{"compound": "tetragonal SrNbO₃", "system": "neutral strontium vacancy (VSr), 40-atom cell, from the pure elements", "method": "AM05", "remark": "doubtful: it includes the strain energy of another functional's geometry", "E_form [eV]": 1.9}
{"compound": "LaRhGa₄SiGe", "space_group": "P4mm", "method": "BEEF-vdW", "ΔE_f [eV atom⁻¹]": -0.5}
{"compound": "Hf2PtAl2", "space_group": "P4/mbm", "method": "PBEsol", "density of states N(E) averaged over approximately E_F ± 0.4 eV [states/eV per atom]": 0.411}
{"compound": "ScAgF₄", "space_group": "P2₁/c", "system": "(010) face, 12.9 Å film", "method": "HSE06", "surface formation energy [J/m²]": 0.4}
{"compound": "Cu₂CdSiS₃Se", "space_group": "Cm", "system": "(010) face, 11.6 Å film", "method": "r2SCAN+D3(BJ)-ATM", "EA [eV]": 4.1}
{"compound": "SrPd₄Si₂", "space_group": "P4₂/mnm", "system": "(001) face, 5.6 Å film", "method": "HSE06", "density of states N(E) averaged over approximately E_F ± 0.2 eV [states/eV per atom]": 0.307}
{"compound": "Ti2NbRh3", "space_group": "P4/mmm", "system": "(110) surface, 6.2 Å film", "method": "HSEsol+SOC", "E_vac − E_F [eV]": 4.3}
{"compound": "Cr2Co", "space_group": "I4/mmm", "system": "(110) surface, 8.5 Å film", "method": "HSE06", "E_vac − E_F [eV]": 4.4}
{"compound": "TiSn₄S₉Se", "space_group": "Cm", "system": "nanosheet, 2 layers", "method": "rVV10", "cleaving energy [J/m²]": 0.4}
{"compound": "VCo₃Se₄", "space_group": "P4̄3m", "system": "substitutional arsenic impurity at the selenium site (As_Se), 25% As", "method": "PBEsol", "density of states N(E) averaged over approximately E_F ± 0.4 eV [states/eV per atom]": 0.935}
{"compound": "PdPS", "space_group": "P213", "system": "(001) surface, 11.6 Å film", "method": "HSE06", "EA [eV]": 5.2}
{"compound": "BaCa₂MgSe₄", "space_group": "Cmcm", "method": "HSE12", "theoretical largest spacing between adjacent energy levels near the Fermi level [eV]": 3.064, "theoretical electronic gap between occupied and empty levels [eV]": 3.064}
{"compound": "HgGa4Sb4Se", "space_group": "Cm", "system": "S substituting for Sb (site 4 of 4), 1 in 12", "method": "r2SCAN", "remark": "doubtful", "substitution energy E_sub [eV]": 0.3}
{"compound": "CaCo₃V₄O₁₂", "space_group": "Im3̄", "method": "PBEsol+DMFT", "largest local d moment surviving at long times in the paramagnet [μ_B]": 2.786, "maximum short-time (τ = 0) d-shell moment [μ_B]": 2.841}
{"compound": "PbCO₂Cl", "space_group": "C2/m", "system": "substitutional boron impurity at the carbon site (BC), 1 in 8", "method": "TM", "remark": "doubtful: it includes the strain energy of another functional's geometry", "substitution energy E_sub [eV]": -0.5}
{"compound": "Ti₃Rh", "space_group": "Cmcm", "system": "(001) face, 8.8 Å film", "method": "r2SCAN", "surface formation energy [J/m²]": 2.2}
{"compound": "CdHgZnSe₃", "space_group": "Cm", "method": "PET-OMat-S (machine-learned potential)", "Hill-averaged shear modulus G_H [GPa]": 18.18, "Young's modulus (Voigt–Reuss–Hill average) [GPa]": 48.23, "polycrystalline Poisson's ratio ν (Hill average)": 0.326, "longitudinal wave velocity of the polycrystalline aggregate [km s⁻¹]": 3.402, "transverse wave speed c_T in a polycrystalline solid [km s⁻¹]": 1.727, "Θ_D (elastic) [K]": 189.9}
{"compound": "Ti₃V", "space_group": "Cmcm", "system": "(010) face, 8.4 Å film", "method": "r2SCAN", "surface formation energy [J/m²]": 1.9}
{"compound": "FePd₂Au", "space_group": "P4/mmm", "method": "PBEsol", "ΔE_f [eV atom⁻¹]": -0.1}
{"compound": "InGa₂TeSe₂", "space_group": "P3m1", "system": "substitutional bismuth impurity at the tellurium site (BiTe) (site 2 of 2), 1 in 8", "method": "HSE06+D3(BJ)", "remark": "doubtful: it includes the strain energy of another functional's geometry", "substitution energy E_sub [eV]": 1.7}
{"compound": "Y₅SiSe₅", "space_group": "C2/m", "system": "(100) face, 12.1 Å film", "method": "PET-MAD-S 1.6 (machine-learned potential)", "surface formation energy [J/m²]": 1.2}
{"compound": "SrNi4Ga2", "space_group": "I4/mcm", "system": "(101) surface, 5.2 Å film", "method": "r2SCAN", "E_vac − E_F [eV]": 3.2}
{"compound": "BaTiN₂", "space_group": "P4/nmm", "method": "r2SCAN", "atomic volume [Å³ per atom]": 16}
{"compound": "Sr₃Al₂SnGe", "space_group": "Imm2", "method": "HSE06", "density of states N(E) averaged over approximately E_F ± 0.4 eV [states/eV per atom]": 0.245}
{"compound": "Zr5FeZn4", "space_group": "P4/mmm", "system": "(110) surface, 9.2 Å film", "method": "PBEsol", "E_vac − E_F [eV]": 4.1}
{"compound": "C40 TaSi₂", "system": "(112̄0) face, 5.6 Å film", "method": "r2SCAN+SOC", "theoretical band gap [eV]": 0.0, "expt.": "bulk TaSi2 (P6422): band gap = 0 eV (a metal, no gap)"}
{"compound": "Cd₅ZnS₃Se₃", "space_group": "Cm", "system": "neutral cadmium vacancy (VCd) (site 2 of 5), 24-atom cell, from the pure elements", "method": "LDA", "remark": "doubtful: it includes the strain energy of another functional's geometry", "E_form [eV]": 3.6}
{"compound": "TaFeTe₂", "space_group": "P3m1", "method": "r2SCAN+D3(BJ)", "atomic volume [Å³ per atom]": 24}
{"compound": "HgZn₃S₄", "space_group": "R3m", "system": "neutral zinc antisite on the mercury site (ZnHg) (site 1 of 2), 48-atom cell", "method": "r2SCAN", "theoretical largest spacing between adjacent energy levels near the Fermi level [eV]": 1.055, "theoretical electronic gap between occupied and empty levels [eV]": 1.055}
{"compound": "Sc₅As₄Se", "space_group": "Immm", "system": "neutral scandium vacancy (VSc) (site 1 of 3), 30-atom cell", "method": "PBEsol", "density of states N(E) averaged over approximately E_F ± 0.4 eV [states/eV per atom]": 0.194}
{"compound": "Co2Pt", "space_group": "I4/mmm", "system": "(110) surface, 9.3 Å film", "method": "HISS", "remark": "doubtful: the cells may be in different spin or electronic states, so their differences needn't come from the stated change", "maximum spin magnetic moment on a single atom [μ_B]": 2.327}
{"compound": "Mg₃Ir₂RhSn₃", "space_group": "P6̄2m", "system": "neutral iridium vacancy (VIr), 27-atom cell", "method": "PBEsol", "density of states N(E) averaged over approximately E_F ± 0.4 eV [states/eV per atom]": 0.446}